Calculated properties

* P2Se3 in P21/m: DFT-PBEsol shear modulus (Hill average) 19.22 GPa, Young's modulus (Hill average) 45.50 GPa, Poisson's ratio (Hill average) 0.183, longitudinal speed of sound in a polycrystal 3.285 km/s, transverse speed of sound in a polycrystal 2.046 km/s, elastic Debye temperature 241.0 K
* Na2Ti2O5 (sodium dititanate) in No. 12: DFT-r2SCAN energy of formation -2.86 eV/atom; vs observed: Na2Ti2O5 (orthorhombic): formation enthalpy -2539.7 kJ/mol (298.15 K)
* Ti4C2AsSe in No. 187: DFT-r2SCAN resistivity from phonons at 300 K (in the basal plane) 28.62 μΩ cm, resistivity from phonons at 300 K (along c) 42.30 μΩ cm, electron-phonon coupling constant λ 0.350, electrons' mean free path at 300 K 5.967 nm
* Sc2SnSe4 in No. 12: DFT-PBEsol bulk modulus 48 GPa
* Ca3SbCl3 in No. 221: MACE-MPA-0 (machine-learned potential) shear modulus (Hill average) 22.25 GPa, Young's modulus (Hill average) 54.61 GPa, elastic constant C11 79.19 GPa, elastic constant C12 10.46 GPa, elastic constant C44 16.51 GPa, highest zone-centre vibration of the computed cell 247.1 cm⁻¹
* Ti3NiPd2Ge3 in No. 38, +4.5% [100] uniaxial strain: DFT-PBEsol volume 14.9 Å³/atom
* SrMn2As2 in No. 139, at 0.5 GPa: r2SCAN+rVV10 largest spin moment on one atom 3.958 μB; vs observed: SrMn2As2 (trigonal CaAl2Si2-type, P-3m1) at ambient pressure: ordered moment 3.6 μB (for Mn, neutron diffraction)
* Cd3ZnS4 in No. 215, at 6 GPa: DFT-r2SCAN lattice constant a 5.610 Å, density 4.994 g/cm³, mean distance to the nearest neighbour 2.361 Å, shortest distance from Zn to its first shell of neighbours 2.291 Å, longest distance from Zn to its first shell of neighbours 2.291 Å, change in volume -7.457 %
* AuCuSb in No. 216: DFT-r2SCAN density of states within about 0.2 eV of the Fermi level 0.333 states/eV per atom, mean Fermi velocity 9.640 10⁵ m/s
* InGa3P3As in No. 160: DFT-HSE06 calculated band gap 1.13 eV
* CuO (copper(II) oxide) in No. 154: r2SCAN+D3(BJ) density of states within about 0.4 eV of the Fermi level 0.658 states/eV per atom, highest zone-centre vibration of the computed cell 451.2 cm⁻¹
* BaRh2AsP in No. 107: DFT-PBEsol lowest optical phonon at the zone centre (negative if imaginary) 83.80 cm⁻¹, resistivity from phonons at 300 K (in the basal plane) 35.12 μΩ cm, resistivity from phonons at 300 K (along c) 37.11 μΩ cm, electron-phonon coupling constant λ 0.482, electrons' mean free path at 300 K 4.465 nm
* GaAl2PSb2 in No. 156: PET-OMAD-S (machine-learned potential) elastic constant C44 26.13 GPa, Poisson's ratio (Hill average) 0.280, Vickers hardness (empirical estimate) 4.491 GPa, longitudinal speed of sound in a polycrystal 4.772 km/s, transverse speed of sound in a polycrystal 2.636 km/s, elastic Debye temperature 296.2 K
* Na2HgTe2 in No. 11, at the lattice parameters of In2HgTe2: DFT-HSE06 density of states within about 0.2 eV of the Fermi level 0.464 states/eV per atom
* TaPd in No. 129: r2SCAN+rVV10 volume 16.3 Å³/atom
* BaSrPtBr in No. 11: optB86b-vdW (remark: doubtful: it includes the strain energy of another functional's geometry) energy of formation -1.42 eV/atom
* SrPt2GeAl in No. 119: DFT-PBEsol bulk modulus 106 GPa
* Pb2CGe in No. 160: PET-OMAD-S (machine-learned potential) elastic constant C44 21.46 GPa, Poisson's ratio (Hill average) 0.334, longitudinal speed of sound in a polycrystal 3.085 km/s, transverse speed of sound in a polycrystal 1.541 km/s, elastic Debye temperature 177.3 K
* CsRb3Te2 in No. 115: DFT-HSE06 (remark: doubtful: it includes the strain energy of another functional's geometry) energy of formation -1.12 eV/atom
* Ru2Ni in No. 164, +2.4% biaxial strain parallel to (0001): PET-OMat-S (machine-learned potential) volume 13.5 Å³/atom
* ScNaTe2 in No. 160: DFT-PBEsol (remark: without LO-TO splitting) top optical phonon 252 cm-1
* K5InO4 in No. 10: DFT (LDA) (remark: doubtful: the gap is so narrow that the bands may be crossed or inverted) calculated smallest direct gap 0.155 eV
* Sc2AuIn in P4/mmm, at 1 GPa: DFT-r2SCAN volume 20.7 Å³/atom
* In3BAsSb3 in No. 6: DFT-PBEsol elastic Debye temperature 202.7 K